Simulation summary

tetragonal Rb2CdGeTe4 in I-42m was studied in r²SCAN+rVV10, where its net magnetization equals 0.0 μB/atom.
the ThCr2Si2-type LaCo2P2(103) surface was studied in r2SCAN, where its work function Φ equals 3.7 eV.
Within HSE06, orthorhombic LiSbO3 in Pnna is found to have a volume per atom of 11 Å³ per atom. In experiments on it, the volume is 10.78 Å³/atom (diffraction).
the tetragonal CeOs2Si2(001) surface in I4/mmm was studied in PBEsol, where its work function Φ equals 2.6 eV.
L10 PdZn in P4/mmm was studied in isotropic Eliashberg theory in r²SCAN, where its isotropic Eliashberg T_c (r2SCAN, SOC-corrected where applicable) equals 0.0 K.
Within r2SCAN, Bi10Se3 in R-3m (remark: only rough, in a semimetal) is found to have an intermediate principal plasma energy normalized to the largest of 1.
double perovskite LiBa2OsO6 was studied in r²SCAN, Reuss's bound at 300 K, where its r2SCAN Reuss-averaged bulk modulus at 300 K equals 85.5 GPa.
Within r²SCAN+U, with HSE06's ε∞, triclinic Ca2Mo3O8 in P-1 is found to have a total (electronic + ionic) dielectric constant of 13.
Within HSE06, monoclinic Cu2Mg(PO4)2 in P2_1/c is found to have a formation energy of -2.0 eV atom⁻¹.
monoclinic Zn3TeSe2 in Cc was studied in AMSET (on r²SCAN's bands), where its electron mobility (μ_e) in the PD equals 549.9 cm2/V·s and its hole drift mobility in the photodiode equals 48.2 cm2/V·s.
Within r2SCAN, monoclinic CaTiSiO5 in C2/c is found to have an ε_elec from r2SCAN of 4.12.
monoclinic Li2Ni3AlO6 in C2 was studied in r²SCAN+U, where its frequency of the lowest-lying optic mode at the zone centre equals 195 cm-1.
Mg8V5O16 in C2/m was studied in r2SCAN, where its incompressibility equals 154 GPa.
Within r2SCAN, monoclinic GeSi2O6 in C2/c is found to have a calculated band gap E_g of 5.4 eV.
Within r2SCAN, the tetragonal LaZnAl3(110) surface in I4mm is found to have a work function Φ of 3.8 eV.
The (321) surface of Cr3Si in Pm-3n was studied in r2SCAN, where its surface energy equals 2.5 J m-2.
Within HSE06+D3, orthorhombic AuAsS in Pca2_1 is found to have a calculated band gap E_g of 0.6 eV.
rhombohedral Ni3AlO6 in R3 was studied in r²SCAN+U, where its net magnetization equals 0.3 μB/atom.
Within r²SCAN+rVV10, the orthorhombic Zr4N(041) surface in Cmce is found to have a work function Φ of 3.9 eV.
rhombohedral MgCrF6 in R-3 was studied in r²SCAN+U, where its calculated band gap E_g equals 1.0 eV.
Within r2SCAN, hexagonal Cr3GaC2 in P6_3/mmc is found to have a shear modulus of 66 GPa and a Young's modulus (Y) of 172 GPa.
Within r2SCAN, trigonal Hf3MnIr2 in P-3m1 is found to have a volume per atom of 17 Å³ per atom.
Within r²SCAN+rVV10, the orthorhombic HgCl2(100) surface in Pnma is found to have a surface energy of 0.2 J m-2.
Within PBE0, tetragonal Li2PbHfF8 in I-4 is found to have a calculated band gap E_g of 8.1 eV.
Within r2SCAN, cubic Ba3MoO6 in Fm-3m is found to have an ε_elec from r2SCAN of 4.43.
orthorhombic ThRh5As2 in Immm was studied in r2SCAN, where its mass per unit volume equals 11.25 g/cm³, its energy relative to competing phases equals 13 meV/atom, its cohesive energy equals 5.61 eV atom⁻¹ and its DOS at the Fermi level equals 0.37 per eV per atom.
Within r2SCAN, trigonal Fe3GaSi2 in P-3m1 is found to have a net magnetization of 0.0 μB/atom.
NiAs-type ScTe (wavelength: 555, thickness: 200) was studied in PBEsol, where its CIELAB b* equals -1, its chroma C* equals 5, its fraction of incident solar radiation absorbed by a flat surface equals 57 %, its luminous transmittance in daylight (200 nm film) equals 0.00 %, its hyperbolic window width ΔE equals 0.00 eV and its ΔR between polarizations at 555 nm equals 2 points.
Within the bands' velocities (r²SCAN, with PBEsol's spin-orbit correction), cubic AuCdSb in F-43m is found to have a plasma energy ħω_p calculated with r2SCAN, including any SOC shift of 4.38 eV.
Within Boltzmann equation in the hybrid HSE06, monoclinic CuF2 in P21/c (remark: without scattering by spins) is found to have a HSE06 Boltzmann-transport lattice thermal conductivity anisotropy (highest/lowest direction) at 300 K of 3.88, a lattice thermal conductivity along the least conductive direction at 300 K (BTE, HSE06) of 2.69 W m⁻¹ K⁻¹ and a HSE06-BTE ⟨κ_l⟩ at 300 K of 6.37 W m⁻¹ K⁻¹.
The (31-1) surface of Pb2CdTeO6 in C2/c was studied in r2SCAN, where its surface energy equals 0.7 J m-2.
hexagonal Co2AsTe2 in P6_3/mmc was studied in r²SCAN+rVV10, where its net magnetization equals 0.0 μB/atom.